Computed values

When ZrC (Fm-3m) is measured, the volume is 12.98 Å³/atom (298 K, diffraction). At the DFT (PBE) level, rock-salt zirconium carbide (Fm-3m, #225) shows a mean atomic volume of 13 Å^3/atom.
In the lab, Ca3Cl3P (Pm-3m) shows a volume of 26.22 Å³/atom (diffraction). At the DFT (PBEsol) level, cubic Ca3Cl3P (Pm-3m, #221) shows a mean atomic volume of 25 Å^3/atom.